DFT results

TiAgAl5 in P4/mmm by SevenNet-0 (machine-learned potential) -> volume 16.9 A^3/atom
Ca$_5$Sr$_3$N$_4$Se in Cm by PET-OMat-S (machine-learned potential) -> volume 24.6 A^3/atom
PdRb$_2$SeS in C2/m by PBEsol -> volume 27.1 A^3/atom
TiSc$_2$C$_2$ in C2/c by HSE06 -> volume 14.3 A^3/atom
Cd$_2$ZnTe$_3$ in Cmc2$_1$ by AM05 -> volume 32.4 A^3/atom
ordered Mg$_{0.5}$Cd$_{0.25}$Zn$_{0.25}$Se in Cm by PBEsol -> volume 25.7 A^3/atom
CuHf$_3$ in P4/mmm by r2SCAN -> volume 19.4 A^3/atom
Heusler Pd$_2$MgSb by PBEsol -> volume 16.8 A^3/atom
rock-salt CsF in Fm-3m, +1.6% uniaxial strain along [001] by PBEsol -> volume 26.7 A^3/atom; vs observed: unstrained CsF (Fm-3m): volume 27.11 Å³/atom (diffraction)
Al$_2$InPAs$_2$ in I$\bar{4}$m2 by r2SCAN -> volume 23.7 A^3/atom
HgW$_8$ in I4/mmm, uniaxial strain ε = +1.2% along [001] by CHGNet 0.3.0 (machine-learned potential) -> volume 16.5 A^3/atom
layered lithium niobite, uniaxial strain ε = +2% along [11$\bar{2}$0] by PBEsol -> volume 9.5 A^3/atom; vs observed: unstrained LiNbO2 (P63/mmc): volume 9.66 Å³/atom (diffraction)